Computed values

PBEsol gives CrCu4PdRh2 (P-4m2, tetragonal) a net magnetic moment of 0.20 μB per atom.
rVV10 predicts that C14H12N2S4 (P-1, triclinic) has a calculated band gap of 0.67 eV.
LDA predicts that ordered W0.6Mo0.4 (Fmmm, orthorhombic) (+0.75% uniaxial strain parallel to [001]) has a density of states within about 0.2 eV of the Fermi level of 0.541 states/eV per atom and a uniaxial stress, positive in tension of 2.796 GPa.
PBEsol predicts that Au6CrPd2 (C2/m, monoclinic) has a volume of 16.1 Å³ per atom.
r2SCAN predicts that TaGeW2Si2 (Amm2) has a density of states within about 0.2 eV of the Fermi level of 0.543 states/eV per atom.
PBEsol gives As3La4PPd2Pt2 (C2, monoclinic) ((001) in-plane biaxial strain of -2%) a mean in-plane stress, positive in tension of -5.932 GPa.
PBEsol gives BaGe2Mn2 (I4/mmm, tetragonal) (spin-paired calculation) a lattice constant a of 4.078 Å, a lattice constant c of 11.72 Å, a density of 6.689 g/cm³ and a mean distance to the nearest neighbour of 2.557 Å. Experimentally, BaGe2Mn2 (I4/mmm) has a = 4.47, c = 10.99 Å.
TM gives BaCaNH (P63mc) a volume of 19.1 Å³ per atom.